Simulation summary

r2SCAN meta-GGA run on ZrTiNi2Si2 in R3m finished: θ_D from the mean sound velocity = 546.4 K
HSE06 hybrid DFT run on Mn₂Co₄AlSi in R3̄m, no. 166 finished: magnetic moment per atom = 1.59 μ_B/atom
rVV10 run on Y2Ni2Ga3 in C2/m finished: N(E) within ~0.2 eV of E_F = 0.716 states/eV per atom
HSE06+D3 run on CBr₂Se₄ in Pna2₁, no. 33 finished: calculated bandgap energy = 2.47 eV
HSE06 hybrid DFT run on BaSrSc₄O₈ in F4̄3m, no. 216 finished: ΔH_f = -3.45 eV atom⁻¹
PET-OMAD-S (machine-learned potential) run on LuInSn₂ in P4/nmm, no. 129 finished: B_0 = 66 GPa
r2SCAN meta-GGA run on Hg₆Se₄TeS in C222, no. 21 finished: calculated bandgap energy = 0.00 eV
MGGAC run on P₂S₃ in Pnma, no. 62 (remark: doubtful) finished: optical reflectivity at a wavelength of 589 nm = 37.87 %, refractive index at 589 nm = 4.149, extinction coefficient at 589 nm = 0.445
PBE+U run on BaGd2O4 in Pnma finished: max. atomic spin moment m_s = 6.840 μB
HSE06 hybrid DFT run on delafossite CuInO₂, [11̄00], [112̄0] shear strain component = +1.5% (remark: doubtful) finished: directionally averaged hole effective mass (harmonic mean) = 2.323 m0
HSE06 hybrid DFT run on Na₂GeN₂ in C2/m, no. 12 finished: calculated lowest direct bandgap = 1.702 eV
DFT (PBEsol) run on MgCu2SiSe4 in I-42m finished: length of lattice vector a = 5.675 Å, length of lattice vector c = 10.78 Å, calculated density = 4.741 g/cm3, mean nearest-neighbor separation = 2.365 Å; vs lab value: MgCu2SiSe4 (orthorhombic, Pmn21): density = 4.676 g/cm³ (single crystal, calculated from X-ray cell)
r2SCAN meta-GGA run on RbGaHf₂O₆ in P4/mmm, no. 123, at a pressure of 2.5 GPa finished: dilatation ΔV/V = -1.503 %
rVV10 run on C₆H₁₀N₂O₄ in Ibam, no. 72, at a pressure of 6 GPa finished: conduction-band effective mass = 2.49 m0
DFT (PBEsol) run on CaAgAs in P6₃mc, no. 186 finished: cell volume per atom = 21.3 Å³/atom; vs lab value: CaAgAs (P-62m): volume = 21.32 Å³/atom (diffraction)
PET-OMat-S (machine-learned potential) run on Ba₂VInAl₂S₈ in P4̄2m, no. 111 finished: cell volume per atom = 27.8 Å³/atom
HSE06 hybrid DFT run on CsLuS2 in R-3m finished: cell volume per atom = 28.0 Å³/atom
DFT-LDA run on YScTe₄ in C2/c, no. 15 (remark: doubtful: it includes the strain energy of another functional's geometry) finished: ΔH_f = -1.12 eV atom⁻¹
DFT (PBEsol) run on ZnGa₂SnO₆ in R3, no. 146, +3% uniaxial strain parallel to [112̄0] finished: directionally averaged hole effective mass (harmonic mean) = 1.887 m0, E_strain = 6.390 meV/atom, uniaxial stress (tension positive) = 6.724 GPa
r2SCAN meta-GGA run on CaAg2O4 in I41/a finished: length of lattice vector a = 5.946 Å, length of lattice vector c = 10.07 Å, calculated density = 5.969 g/cm3, mean nearest-neighbor separation = 2.066 Å
DFT (PBEsol) run on Co₂PtSiGe in Amm2, no. 38, at a pressure of 2 GPa finished: length of lattice vector a = 5.093 Å, lattice parameter b = 3.447 Å, length of lattice vector c = 7.795 Å, calculated density = 10.04 g/cm3, mean nearest-neighbor separation = 2.360 Å, shortest Co–neighbor distance in the first coordination shell = 2.303 Å
r2SCAN+D3(BJ) run on AsO₂ in Pmna, no. 53 finished: B_0 = 74 GPa
HSE06 hybrid DFT run on UAs in Pm3̄m, no. 221 finished: calculated bandgap energy = 0.00 eV; vs lab value: UAs (Fm-3m): band gap = 0 eV (a metal, no gap)
optB88-vdW run on Ti₃VB₄ in Cm, no. 8, -0.75% uniaxial strain parallel to [100] finished: N(E) within ~0.2 eV of E_F = 0.503 states/eV per atom